Calculated properties

With PET-MAD-S 1.6 (machine-learned potential), we obtain for Si4GeC3 (P-43m) (ε_biax = -1% in the (001) plane) an energy relative to the unstrained cell of 2.685 meV/atom and a mean in-plane stress, positive in tension of -3.422 GPa.
With GLLB-SC, we obtain for CdZnSSe (Pmm2) (ε_biax = +1.6% in the (001) plane) a computed smallest direct gap of 1.876 eV. Measurements on Cd0.5Zn0.5S0.5Se0.5 (wurtzite, P63mc) find a band gap of 2.43 eV (film, 300 K, optical transmission).
With GGA-PBEsol, we obtain for CuAu (Pm-3m) a density of states within about 0.2 eV of the Fermi level of 0.289 states/eV per atom and a mean Fermi velocity of 12.43 10⁵ m/s.
With r²SCAN, we obtain for HfSi4Ge5 (I-4m2) a density of states within about 0.2 eV of the Fermi level of 0.158 states/eV per atom.